CsYCdN2 [P222]; LAK; computed VBM–CBM gap: 0.67 eV
(110) Heusler Ni2MnSb surface, 4.2 Å film; DFT-PBEsol; surface energy γ: 1.24 J/m2
BiAsSe2Te [R3m, #160], 2D slab, 2 layers; r²SCAN+D3(BJ); computed VBM–CBM gap: 0.76 eV
TiSi3C4 [P3m1], (11-20) surface, 4.7 Å film; DFT-PBE; surface energy γ: 2.35 J/m2
NiCaH3 [Pm-3m, #221], magnesium-on-calcium substitution, 1 in 8; DFT (r2SCAN) (remark: doubtful); D(E) averaged from about 0.4 eV below to about 0.4 eV above EF: 0.168 states/eV per atom
TiO2-II [Pbcn], (010) surface, 11.0 Å film; DFT-PBEsol; ionisation energy: 7.15 eV; vs experiment: TiO2 (phase not stated): ionisation energy = 7.3 eV
nickel subsulphide (Ni3S2) [R32, #155], (10-11)-oriented surface, 12.0 Å film; DFT-PBEsol; E_vac − EF: 4.69 eV
rock-salt hafnium(III) nitride [Fm-3m, #225], neutral vacant hafnium site, 32-atom cell; DFT-PBEsol; D(E) averaged from about 0.4 eV below to about 0.4 eV above EF: 0.289 states/eV per atom
(11-20) wurtzite zinc(II) sulfide surface [P6_3mc, #186], 5.8 Å film; PW91+U; ionisation energy: 6.52 eV; vs experiment: ZnS (phase not stated): ionisation energy = 7.5 eV (photothreshold)
WSSe [Pm, #6], neutral vacant sulfur site (site 2 of 4), 24-atom cell; r²SCAN+D3(BJ); average outward displacement of the defect's nearest neighbors: -0.053 Å; maximum displacement of a host atom from its unrelaxed position: 0.087 Å
NbSSe [Pm, #6]; r²SCAN+D3(BJ) (remark: doubtful); D(E) averaged from about 0.4 eV below to about 0.4 eV above EF: 0.584 states/eV per atom
(11-20) GaTlPAs surface [P3m1, #156], 8.2 Å film; DFT-PBE; ionisation energy: 5.05 eV
caesium iodide (CsI), (001) surface slab, about 8 Å thick, with Tl for the outermost Cs; DFT-PBE; E_vac − E_CBM: 2.77 eV
anhydrous lithium hydroxide (LiOH) [P4/nmm, #129], 2D slab, 2 layers; r²SCAN+D4; E_vac − E_CBM: 0.62 eV
lead dibromide (PbBr2), 2D slab; DFT (r2SCAN); E_vac − E_CBM: 4.10 eV
Cu2CsI3 [Cmcm, #63]; DFT-PBE; a-axis length: 11.59 Å; unit-cell parameter b: 14.66 Å; c-axis lattice parameter: 5.470 Å; vs experiment: a = 10.505, b = 13.147, c = 6.072 Å (diffraction, on the paper's own axes)
hafnium silicon selenide (HfSiSe) [P4/nmm, #129], bromine-on-selenium substitution, under -1% of biaxial strain in the (001) plane, 1 in 16; DFT (r2SCAN) (remark: doubtful: it relaxed to a cell whose proportions differ from the given one's by over 8%); ΔE_sub: 0.48 eV
InSc2YN4 [I4/mmm, #139], tin-on-scandium substitution, 1 in 8; r²SCAN+rVV10 (remark: doubtful: it includes the strain energy of another functional's geometry); ΔE_sub: 5.51 eV
(010) AlInO3 surface [Cc, #9], 9.1 Å film; DFT-PBEsol (remark: doubtful: the cells may differ in a second way, such as a distortion that only some of them made, so their differences needn't come from the stated change); vertical distance between the film's topmost and bottommost nuclei: 8.083 Å
(101) rutile germanium oxide surface [P4_2/mnm, #136], 7.2 Å film; HSE06@PBE; computed VBM–CBM gap: 2.85 eV; vs experiment: bulk GeO2 (rutile, P42/mnm): band gap = 4.68 eV (10 K, optical absorption)
Pt6FeMn [Fm-3m, #225]; DFT (r2SCAN) (remark: not the ground state); magnetization M: 1.19 μB/atom
sodium hexafluoroarsenate(V) (NaAsF6) [Fm-3m, #225], (001)-oriented surface, 4.0 Å film; hybrid DFT (HSE06); computed smallest direct gap: 7.870 eV
(11-20) CdPbTe2 surface [R-3m, #166], 4.4 Å film; DFT-PBE (remark: doubtful: it includes the strain energy of another functional's geometry); surface energy γ: 0.09 J/m2
(010) calcium dicarbide-II surface, 4.1 Å film; DFT (LDA); ionisation energy: 5.93 eV